With SevenNet-0 (machine-learned potential), we obtain for CGe4Si7 in Cm (remark: without LO-TO splitting) a highest Γ-point phonon frequency of 596 cm-1. Calculations on ReO3 in #182 (under biaxial strain of -1.5% in the (0001) plane) with PBE (remark: without LO-TO splitting) yield a highest Γ-point phonon frequency of 896 cm-1. With MACE-MPA-0+D3(BJ) (machine-learned potential), we obtain for ordered MoSe1.5Te0.5 in #156 (under uniaxial strain of -1% in the [11-20] direction) (remark: without LO-TO splitting) a highest Γ-point phonon frequency of 331 cm-1. Calculations on GaS in #166 (under uniaxial strain of -2% in the [1-100] direction) with LDA (remark: without LO-TO splitting) yield a highest Γ-point phonon frequency of 376 cm-1. When GaS (3R rhombohedral R-3m) is measured, the highest zone-centre phonon is 362 cm⁻¹ (film, Raman). With MACE-MPA-0 (machine-learned potential), we obtain for CuIn3 in P4/mmm (remark: without LO-TO splitting) a highest Γ-point phonon frequency of 121 cm-1. Calculations on hexagonal Na3Sb in P63/mmc (+0.75% biaxial strain in the (0001) plane) with WC (remark: without LO-TO splitting) yield a highest Γ-point phonon frequency of 199 cm-1. With PBE, we obtain for Sn3TlN in Pm-3m (remark: without LO-TO splitting) a highest Γ-point phonon frequency of 88 cm-1. With PBEsol, we obtain for ScGaZnO4 in #160 (lattice parameters set to InGaZnO4 values) (remark: without LO-TO splitting) a highest Γ-point phonon frequency of 613 cm-1. With PBE, we obtain for calcite-type MgCO3 (under biaxial strain of +3% in the (0001) plane) (remark: without LO-TO splitting) a highest Γ-point phonon frequency of 1388 cm-1. In the lab, unstrained MgCO3 (R-3c) shows a highest zone-centre phonon of 1446 cm⁻¹ (single crystal, Raman). Calculations on ThCr2Si2-type LaPd2As2 (under biaxial strain of -1% in the (001) plane) with PBE (remark: without LO-TO splitting) yield a highest Γ-point phonon frequency of 226 cm-1. Calculations on B2 YAg with optB88-vdW (remark: without LO-TO splitting) yield a highest Γ-point phonon frequency of 118 cm-1. With PET-MAD-S 1.6 (machine-learned potential), we obtain for rock-salt NbC in Fm-3m (at 1.5 GPa) (remark: without LO-TO splitting) a highest Γ-point phonon frequency of 414 cm-1. In experiments on NbC (Fm-3m) at ambient pressure, the zone-centre TO phonon is 17 THz, or 567 cm⁻¹ (zone-centre optical mode, TO and LO not distinguished).